Calculations on LuTmCl6 (space group C2) with HSE (remark: 4f levels left out) yield a theoretical Eg^dir of 6.48 eV. Experimentally, NbLu3O7 (alloy, Fm-3m) has a band gap of 3.8 eV (absorption edge in optical transmission). Calculations on NbLu3O7 (space group P1) with HSE yield a theoretical Eg^dir of 4.53 eV. Calculations on VCs3Se4 (space group Pnma) with HSE yield a theoretical Eg^dir of 2.40 eV and a theoretical band gap with SOC of 2.36 eV. Calculations on ZnMg4O5 (space group I4/m) with HSE yield a theoretical Eg^dir of 5.80 eV. Calculations on TiAs2O7 (space group C2) with HSE yield a theoretical Eg^dir of 4.95 eV, a theoretical band gap with SOC of 4.73 eV, a D_calc of 4.05 g/cm^3 and a signed distance to the hull of all other phases (positive above) of 18 meV atom⁻¹. Calculations on PdPrCsO3 (space group C2/m) with HSE (remark: 4f levels left out) yield a theoretical Eg^dir of 2.54 eV and a theoretical band gap with SOC of 2.23 eV. When CaAl2O4 (phase not stated) is measured, the density is 2.981 g/cm³ (298 K, monoclinic). With HSEsol, we obtain for calcium ferrite-type CaAl2O4 (space group Pnma) a theoretical Eg^dir of 6.69 eV, a D_calc of 4.08 g/cm^3 and a signed distance to the hull of all other phases (positive above) of 30 meV atom⁻¹. With r²SCANh, we obtain for TaAlO3 (space group Cm) a theoretical Eg^dir of 2.73 eV, a theoretical band gap with SOC of 2.42 eV, a D_calc of 8.16 g/cm^3 and a signed distance to the hull of all other phases (positive above) of 72 meV atom⁻¹. In the lab, ScCuSr2O3Se (P4/nmm) shows a band gap of 2.95 eV (powder, diffuse reflectance). Calculations on ScCuSr2O3Se (space group P4/nmm) with r²SCAN yield a theoretical Eg^dir of 2.03 eV. With HSE, we obtain for WZnN2 (space group P63/mmc) a theoretical Eg^dir of 2.39 eV, a theoretical band gap with SOC of 0.91 eV, a D_calc of 11.79 g/cm^3 and a signed distance to the hull of all other phases (positive above) of 13 meV atom⁻¹. With HSE, we obtain for anti-K2NiF4-type Bi2Ca4O a theoretical Eg^dir of 1.74 eV. Calculations on V2BaTeO8 (space group P21/c) with HSE yield a theoretical Eg^dir of 3.97 eV. With HSE, we obtain for HfPtBa2O6 (space group Fm-3m) a theoretical Eg^dir of 3.50 eV and a theoretical band gap with SOC of 3.40 eV. With r²SCAN+rVV10, we obtain for Cd6Hg3Li2GeTe4Se8 (space group P222) a theoretical Eg^dir of 0.71 eV. Calculations on Sr3GeO (space group Pnma) with HSE yield a theoretical Eg^dir of 0.73 eV. Calculations on CoWN2 (space group P63/mmc) with HSE yield a theoretical Eg^dir of 0.69 eV. Calculations on Hf8O13Se3 (space group P1) with HSE yield a theoretical Eg^dir of 3.45 eV. Calculations on SnCaTeO6 (space group P312) with HSE yield a theoretical Eg^dir of 4.90 eV. Experiment gives GeO2 (rutile, P42/mnm) a band gap of 4.68 eV (10 K, optical absorption). Calculations on GeO2 (space group R-3) with HSE yield a theoretical Eg^dir of 5.71 eV. With HSE, we obtain for Re2V4Ti4O25 (space group P-1) a theoretical Eg^dir of 4.25 eV and a theoretical band gap with SOC of 4.24 eV. With HSE, we obtain for Ba4Sb6O19 (space group I23) a theoretical Eg^dir of 2.78 eV. With HSE, we obtain for BeCoAlO4 (space group P4122) a theoretical Eg^dir of 4.61 eV. Calculations on Ba2MgSe3 (space group Pnma) with HSE yield a theoretical Eg^dir of 2.86 eV and a theoretical band gap with SOC of 2.74 eV. Calculations on RbGe4BSe10 (space group I-4) with r²SCAN+rVV10 yield a theoretical Eg^dir of 2.23 eV.